v2-sregTM predicts that C10H15N3S8 (P1, No. 1) has a theoretical bandgap of 1.62 eV.
PBEsol predicts that Ba2Pt3CuSn4 intermetallic (P-4m2, No. 115) (1.5 GPa) has a density of states within about 0.2 eV of the Fermi energy of 0.500 states/eV per atom.
PBEsol+D3(BJ) predicts that thiourea (CH4N2S) (Pnma) (at 1.5 GPa) has a theoretical bandgap of 3.08 eV.
rev-vdW-DF2 predicts that W2VS4Se2 (P3m1) (no spin) has a density of states within about 0.4 eV of the Fermi energy of 0.283 states/eV per atom and a ΔE with respect to the FM-initialized state of 29.75 meV per V atom.
LDA predicts that PtSnS2Te2 (P2/m, No. 10) ((001) biaxial strain, ε∥ = +2.4%, ε⊥ = 0) has a density of states within about 0.2 eV of the Fermi energy of 0.259 states/eV per atom, an E_strain of 9.499 meV/atom and a mean in-plane stress (negative in compression) of 2.645 GPa.
r2SCAN predicts that Mo17O47 (P2/m) (remark: doubtful: it includes the strain energy of another functional's geometry) has a formation energy of -2.14 eV/atom.
r2SCAN predicts that NbPt3 intermetallic (I4/mmm, No. 139) (+1.2% equibiaxial strain in (001)) has a cell volume per atom of 15.8 Å3/atom. In experiments on unstrained NbPt3 (P21/m), the volume is 15.35 Å³/atom (diffraction).
RS-DDH gives BeGa2Te4 (beryllium gallium telluride) (I-4, No. 82) (+2% equibiaxial strain in (001)) a theoretical bandgap of 1.55 eV.
WC predicts that Mn4NiAl5 intermetallic (P4/mmm, No. 123) has a magnetization M of 0.93 μ_B/atom. In experiments on Ni0.2Mn0.8Al (alloy, Pm-3m), the saturation moment per atom is 0.62 μB (4 K, vibrating sample magnetometry).
BEEF-vdW predicts that Ba3ZnAlSn2 (Imm2) has a cell volume per atom of 36.5 Å3/atom.
CHGNet 0.3.0+D3(BJ) (machine-learned potential) predicts that AsS2 (C2/m, No. 12) has a cell volume per atom of 21.2 Å3/atom.
HSE06 gives P3Cl14Br (I4/m, No. 87) a theoretical bandgap of 2.82 eV.
HSE06+D3(BJ) gives CdB2C8N8 (P-3m1, No. 164) a theoretical bandgap of 7.32 eV.
PBEsol predicts that Sn3P4 (tin phosphide) (P-43m, No. 215) (-0.8% equibiaxial strain in (111)) has a harmonic average of the effective mass of holes over crystal directions of 0.358 mₑ, a median optical transition energy E_med of 2.986 eV, an E_strain of 1.222 meV/atom and a mean in-plane stress (negative in compression) of -0.887 GPa.
PET-OMAD-S (machine-learned potential) predicts that InWN3 (Pmc21) (+1% biaxial strain in the (001) plane) has a cell volume per atom of 12.6 Å3/atom.
LAK predicts that ScVTa2O8 (scandium vanadium tantalum oxide) (P2, No. 3) has a magnetization M of 0.17 μ_B/atom.
vdW-DF-cx predicts that ZrTiNi2Si2 (zirconium titanium nickel silicide) (P-4m2, No. 115) (at the lattice parameters of ZrTiPt2Si2) (remark: doubtful) has an electron effective mass of 0.86 mₑ.
RS-DDH gives wurtzite-derived Mg2PN3 (+0.75% uniaxial deformation along [001]) a theoretical bandgap of 5.75 eV. When unstrained Mg2PN3 (Cmc21) is measured, the band gap is 5.0 eV (powder, diffuse reflectance).
r2SCAN+D3(BJ) predicts that Sn5S6Te4 (P3m1) (+1.6% biaxial strain in the (0001) plane) has a cell volume per atom of 26.9 Å3/atom.
PBEsol gives CdGeTeO6 (P-31m) a density of states within about 0.4 eV of the Fermi energy of 0.560 states/eV per atom and a ΔE vs. P312 order of 196.0 meV/atom.
PET-OMat-S (machine-learned potential) gives orthorhombic BaSi2 (6 GPa) a cell volume per atom of 25.4 Å3/atom. When BaSi2 (Pnma) at ambient pressure is measured, the volume is 29.03 Å³/atom (diffraction).
r2SCAN predicts that PdTe2 (palladium telluride) (P-3m1, No. 164) ([0001]–[1-100] shear strain: +0.75%) has a ⟨dNN⟩ of 2.715 Å, a minimum distance from Te to its nearest neighbors of 2.715 Å and a maximum distance from Te to its first-shell neighbors of 2.721 Å.
MS1 gives TlSrF3 (thallium strontium fluoride) (Pm-3m, No. 221) a formation energy of -2.91 eV/atom.
PBEsol predicts that Mg4Sn3S7 (magnesium tin sulfide) (Imm2, No. 44) (2 GPa) has a cell volume per atom of 19.9 Å3/atom.
PBEsol predicts that SnGe9Si2 (P-4m2) has a cell volume per atom of 23.1 Å3/atom.
r2SCAN predicts that MgPbSn2Se4 (magnesium lead tin selenide) (P2/m, No. 10) ([100]–[010] shear strain: +1.8%) has a ⟨dNN⟩ of 2.905 Å, a minimum distance from Mg to its nearest neighbors of 2.844 Å and a maximum distance from Mg to its first-shell neighbors of 2.892 Å.
AFQMC gives cubic ZrPbO3 a bulk modulus B of 169 GPa. Measurements on ZrPbO3 (orthorhombic (I), Pbam) find a bulk modulus of 154 GPa (Birch-Murnaghan fit with K' fixed at 4, high-pressure X-ray diffraction).
r2SCAN-L predicts that Cl (Pbca, No. 61) (4 GPa) has a harmonic average of the effective mass of holes over crystal directions of 2.150 mₑ.
r2SCAN gives Ga2In3P4As (I-4m2, No. 119) (6 GPa) a theoretical bandgap of 1.39 eV.
r2SCAN gives Y3Ru2In intermetallic (P4/mmm, No. 123) (+1% uniaxial deformation along [100]) a cell volume per atom of 22.0 Å3/atom.
HSE12s predicts that Ti2CrSiC4 (P3m1, No. 156) has a magnetization M of 0.25 μ_B/atom.
r2SCAN gives La4PdAuSn8 (Cm) a crystal density of 7.744 g/cm^3, a ⟨dNN⟩ of 2.894 Å, a lattice parameter a of 9.063 Å, a lattice parameter b of 9.021 Å, a lattice constant c of 9.755 Å and a cell angle beta (conventional cell) of 103.4 °.